DFT results

Task: estimate the r²SCAN result for Nb3TaO8 (C222, no. 21) (at 4 GPa) (remark: doubtful: the average over energy may be far from the value at the Fermi level itself, and can even change the other way).
Answer: density of electronic states g(E) within roughly 0.4 eV on either side of the Fermi level 0.175 states/eV per atom

Task: estimate the r²SCAN result for L12 AuCu3 (Pm-3m, no. 221) (+2% uniaxial strain along [001]).
Answer: volume per atom 13 A^3/atom
Experiment gives unstrained AuCu3 (Pm-3m) a volume of 13.08 Å³/atom (diffraction).

Task: estimate the GGA-PBEsol result for HfSiCSn (Pmm2, no. 25).
Answer: density of electronic states g(E) within roughly 0.2 eV on either side of the Fermi level 0.710 states/eV per atom and mean Fermi velocity ⟨vF⟩ 3.298 10⁵ m/s

Q: What does GGA-PBE give for TiSi2O6 (C222, no. 21) (C222 order with 33% unlike pairs)?
A: The ΔE relative to the C222 ordered structure (67% unlike pairs) is 14.19 meV/atom.

Q: What does SevenNet-0 (machine-learned potential) give for MgCd4S3Se2 (Cm, no. 8)?
A: The formation enthalpy is -0.7 eV/atom.

Q: What does PBE+D3(BJ) give for trigonal selenium (remark: without LO-TO splitting)?
A: The highest-frequency Γ mode without LO–TO splitting is 202 cm⁻¹.
Experimentally, it has a highest zone-centre phonon of 233 cm⁻¹ (trigonal, vibrational spectroscopy).

Task: estimate the r²SCAN result for Al2AsSb (R3m) (-0.8% biaxial strain in the (0001) plane).
Answer: calculated band gap 0.8 eV

Q: What does AM05 give for CrB-type CaSi (Cmcm) (-3% uniaxial strain along [010], other dimensions held)?
A: The density of electronic states g(E) within roughly 0.2 eV on either side of the Fermi level is 0.430 states/eV per atom and the mean Fermi velocity ⟨vF⟩ is 3.500 10⁵ m/s.

Q: What does SevenNet-0 (machine-learned potential) give for Sr2NbSnO6 (P4/mmm, no. 123)?
A: The G_VRH is 69.87 GPa, the VRH Young's modulus is 179.8 GPa, the C11 is 275.4 GPa, the C12 is 65.07 GPa, the C13 is 76.53 GPa and the C33 is 276.3 GPa.

Task: estimate the DFT-LDA result for AgI (F-43m) (started as zinc blende) (remark: doubtful: it includes the strain energy of another functional's geometry).
Answer: structural energy difference relative to the P4/nmm form 9.46 meV/atom

Task: estimate the GGA-PBEsol result for LaPd2Al3 (P6/mmm).
Answer: density of electronic states g(E) within roughly 0.2 eV on either side of the Fermi level 0.463 states/eV per atom

Q: What does DFT-LDA give for CdB2I8 (P-3m1, no. 164) (remark: doubtful: it includes the strain energy of another functional's geometry)?
A: The formation enthalpy is -0.3 eV/atom.

Q: What does GGA-PBEsol give for AgAl (P-6m2, no. 187) (+2.4% biaxial strain in the (0001) plane)?
A: The length of lattice vector a is 3.002 Å, the lattice parameter c is 4.275 Å, the crystallographic density Dx is 6.710 g/cm3, the average nearest-neighbor distance ⟨dNN⟩ is 2.752 Å, the min. Ag–1NN distance is 2.752 Å and the d_max from Ag to its first coordination shell is 3.002 Å.

Task: estimate the SevenNet-0 (machine-learned potential) result for CdMg3O4 (Cm, no. 8).
Answer: bulk modulus B0 106 GPa

Task: estimate the r²SCAN+D3(BJ) result for Mo3WS8 (Imm2) (-2% biaxial strain in the (010) plane).
Answer: d_max from S to its first coordination shell 2.393 Å and ε⊥ (normal to the (010) plane) 0.783 %

Q: What does GGA-PBEsol give for GeBiSbTe4 (I-4m2)?
A: The length of lattice vector a is 6.067 Å, the lattice parameter c is 11.89 Å, the crystallographic density Dx is 6.934 g/cm3 and the average nearest-neighbor distance ⟨dNN⟩ is 2.984 Å.